How well do first-principles methods describe Ba3In2O5Cl2 (I4/mmm)?

### Volume
| source | value | notes |
|---|---|---|
| r2SCAN+rVV10 | 18.64 Å³/atom | calculated |
| DFT-PBE | 19.52 Å³/atom | calculated |
| r2SCANh | 18.82 Å³/atom | calculated |
| AFQMC on the volume (with the RPA's size correction) | 18.64 Å³/atom | calculated |
| PW91 | 19.69 Å³/atom | calculated |
| DFT-r2SCAN | 18.95 Å³/atom | calculated |
| PET-OMAD-S (machine-learned potential) | 18.62 Å³/atom | calculated |
| DFT-PBEsol | 18.51 Å³/atom | calculated |
| experiment | 18.64 Å³/atom | diffraction |

### Lattice constant a
| source | value | notes |
|---|---|---|
| DFT-PBEsol | 4.234 Å | calculated |
| DFT-r2SCAN | 4.254 Å | calculated |
| experiment | 4.236 Å | - |

### Lattice constant c
| source | value | notes |
|---|---|---|
| DFT-r2SCAN | 25.12 Å | calculated |
| DFT-PBEsol | 24.78 Å | calculated |
| experiment | 24.929 Å | diffraction |